Computed values

HSEsol run on Ga5AlN6 (space group R3) finished: computed lowest direct bandgap = 3.321 eV
PBE+U run on Mn2OF5 (space group Pc) finished: highest spin moment of any atom = 3.720 Bohr magnetons
WC run on Ta2AuPd (space group Pmmm) finished: density of states N(E) averaged over approximately EF ± 0.2 eV = 0.617 states/eV per atom, mean carrier speed at the Fermi energy = 5.500 10⁵ m/s
PET-OMAD-S (machine-learned potential) run on Ca2Zn3Si (space group R-3m) finished: lowest zone-center optical phonon frequency (negative if imaginary) = 100.5 cm^-1
DFT (PBEsol) run on cubic perovskite barium metatitanate, (001)-plane biaxial strain: -4.5% finished: electron effective mass = 0.55 m0; vs experimental value: BaTiO3 (P4mm): electron mass 6.5 m_e (n-type)
EAM (force field) run on TiCu (space group P-6m2) (remark: doubtful: it relaxed to a cell whose proportions differ from the given one's by over 8%) finished: elastic constant C44 = 37.01 GPa, ν_VRH = 0.345, aggregate compressional wave velocity VP = 4.794 km s⁻¹, shear sound speed (polycrystalline) = 2.334 km s⁻¹, elastic Debye temperature θD = 316.1 K; vs experimental value: Cu0.5Ti0.5 (alloy, amorphous): Debye temperature 326 K (calorimetric, melt-spun ribbon, from low-temperature T^3 term, pulse calorimetry); TiCu (amorphous): Poisson's ratio 0.36 (293 K)
MACE-MPA-0 (machine-learned potential) run on WMoN2 (space group Pmm2), -1.2% uniaxial deformation along [001] finished: volume per atom = 9.8 Å3/atom
DFT (PBEsol) run on NiO8I2, ultrathin sheet finished: average nearest-neighbour interatomic distance = 1.818 Å, thickness between the outermost atoms = 7.127 Å, a = 5.108 Å, average distance from the I site to its 4 nearest neighbors = 1.812 Å
PET-MAD-S 1.6 (machine-learned potential) run on Y2PCl3 (space group P4/mmm), -4.5% biaxial strain parallel to (100), zero out-of-plane strain finished: strain-induced change in total energy = 66.90 meV/atom, avg. in-plane stress (+ = tension) = -9.898 GPa
r2SCAN meta-GGA run on Pb3GeSe4 (space group P4/mmm) finished: volume per atom = 27.9 Å3/atom
r2SCAN meta-GGA run on Ti4W3IrSi8 (space group Pm), +3% uniaxial deformation along [010] finished: density of states N(E) averaged over approximately EF ± 0.4 eV = 0.553 states/eV per atom, strain-induced change in total energy = 4.481 meV/atom, axial stress under uniaxial loading (tensile positive) = 3.883 GPa
MACE-MPA-0 (machine-learned potential) run on LaGeGa (space group I-4m2) finished: volume per atom = 23.6 Å3/atom
DFT (PBE) run on Li2CuW2O8 (space group P-1), -3% uniaxial deformation along [100] finished: harmonic mean of the directional hole effective masses = 1.363 m0, highest spin moment of any atom = 0.604 Bohr magnetons, strain-induced change in total energy = 4.178 meV/atom, axial stress under uniaxial loading (tensile positive) = -3.600 GPa; vs experimental value: Li2CuW2O8 (P-1): ordered moment 0.65 μB (for Cu, at 1.5 K, by neutron diffraction, on a polycrystal)
DFT (PBE) run on Hf3ZrN4 (space group Cmmm), +1% uniaxial deformation along [001] finished: volume per atom = 11.8 Å3/atom
HSE06@PBE run on beta-cristobalite silicon(IV) oxide (space group Fd-3m), +2.4% uniaxial deformation along [111] finished: computed electronic band gap = 7.03 eV; vs experimental value: unstrained SiO2 (phase not stated): band gap 9.0 eV (indirect)
DFT-LDA run on NaO4I (space group I41/a), +1.2% uniaxial deformation along [110] finished: computed lowest direct bandgap = 1.778 eV
PET-MAD-S 1.6 (machine-learned potential) run on BaSrTi2O6 (space group Amm2) finished: volume per atom = 12.4 Å3/atom
r2SCAN+SOC run on WMo3 (space group Cmmm) (remark: doubtful: it includes the strain energy of another functional's geometry) finished: enthalpy of formation = 0.01 eV atom⁻¹
PBE+U run on Eu2FeGa8 (space group P4/mmm) finished: enthalpy of formation = -0.26 eV atom⁻¹
DFT (PBE) run on anatase titanium(IV) oxide (space group I41/amd), +2% uniaxial deformation along [001] finished: volume per atom = 11.8 Å3/atom; vs experimental value: unstrained TiO2 (I41/amd): volume 11.35 Å³/atom (298 K, diffraction)
LDA (VWN) run on ZrSnS4 (space group P-3m1) finished: harmonic mean of the directional hole effective masses = 0.718 m0
r2SCAN meta-GGA run on cubic lanthanum aluminium oxide (space group Pm-3m) finished: enthalpy of formation = -3.62 eV atom⁻¹; vs experimental value: LaAlO3 (perovskite, R-3c): formation enthalpy -1801.6 kJ/mol (298 K)
EAM (force field) run on Pt2Al3 (space group P-3m1), at p = 8 GPa finished: volume per atom = 15.5 Å3/atom
DFT (PBEsol) run on Cs2ZnSeSO6 (space group R3m) finished: volume per atom = 16.8 Å3/atom